Simulation summary

MACE-MPA-0 (machine-learned potential) gives HfS (P6$_3$mc) an atomic volume of 21 Å3/atom.

TM gives NbV$_3$W$_2$ (P3m1) an atomic volume of 15 Å3/atom.

GGA-PBEsol predicts that ScNbS$_4$ (P2/c) has an atomic volume of 19 Å3/atom.

GGA-PBEsol gives C15 NbCr2 (Fd-3m) an atomic volume of 13 Å3/atom. Measurements on it find a volume of 14.13 Å³/atom (diffraction).